DFT results

| Crystal | Space group | System | Method | Remark | Result | observed |
|---|---|---|---|---|---|---|
| Nb5W4 | P-3m1 | (01-13) slab | the study of adsorption in HSE06 (starting from r2SCAN's structures) | - | adsorption energy of N by HSE06 -2.99 eV; adsorption energy of O by HSE06 -2.37 eV; adsorption energy of N less that of O by HSE06 -0.626 eV | - |
| Cs2Mo3O10 | C2/c | - | r2SCAN+U | - | formation energy -2.09 eV per atom | formation enthalpy -3075 kJ/mol (monoclinic, powder, 298.15 K, solution calorimetry) |
| Na3ErV2O8 | P21/c | Hg substitutional on Na (Hg_Na) | the study of a defect in HSE06 (with r2SCAN's lattice and size correction) | 4f levels left out | defect's donor level by HSE06, below the conduction-band bottom 2.17 eV; defect's acceptor level by HSE06, above the valence-band top 3.22 eV; defect's deepest level by HSE06, from the nearer band edge 2.17 eV | - |
| MgP2 | Pna21 | Al substitutional on P (Al_P) | r2SCAN, against HSE06's band edges | - | defect's donor level, below the conduction-band bottom 1.49 eV; defect's acceptor level, above the valence-band top 1.53 eV; defect's deepest level, from the nearer band edge 0.56 eV; peak of the defect's emission 1.16 eV; defect's classical barrier to capture 1.05 eV | - |
| M'-type lutetium tantalate | - | (010) slab | r2SCAN+U | - | surface energy 0.80 J/m² | - |
| CdZn2S3 | Cc | Mo on Cd's site | the study of a defect in HSE06 (with r2SCAN's lattice and size correction) | - | defect's donor level by HSE06, below the conduction-band bottom 0.49 eV; defect's deepest level by HSE06, from the nearer band edge 1.14 eV | - |
| Co2PdS4 | Fd-3m | - | DFT (r2SCAN) | - | bulk modulus 129 GPa | - |
| InSnSb | P3m1 | - | r2SCAN+rVV10 | - | net magnetic moment 0.00 μB per atom | - |
| Ca8La8MnFe8Sn7O48 | P1 | - | r2SCAN+U | - | density 5.96 g/cm³; energy above competing phases 30 meV/atom | - |
| Zn2InSbO6 | R3 | - | r2SCAN+rVV10 | - | formation energy -1.74 eV per atom | - |
| double perovskite Ba2CaTeO6 | - | - | an estimate of Ce³⁺'s light (r2SCAN+U ΔSCF and a learned potential's force constants, scaled to measurement) | - | estimated energy of Ce³⁺'s 5d-4f emission 3.12 eV | - |
| ordered MgSe0.5S0.5 | P-4m2 | - | r2SCAN+rVV10 | - | formation energy -1.54 eV per atom | - |
| Ga2ZrI6 | R-3 | (01-15) slab | r2SCAN+D4 | - | surface energy 0.13 J/m² | - |
| NiRhAs | P4/nmm | (111) surface, no spin | DFT (r2SCAN) | - | surface energy 1.38 J/m² | - |
| ordered Ba3Ge0.125Si0.875O5 | I-4m2 | (100) slab | DFT (r2SCAN) | - | surface energy 1.02 J/m² | - |
| Fe2Ge3O8 | P63mc | - | hybrid DFT (HSE06) | - | volume 10.6 Å³ per atom | - |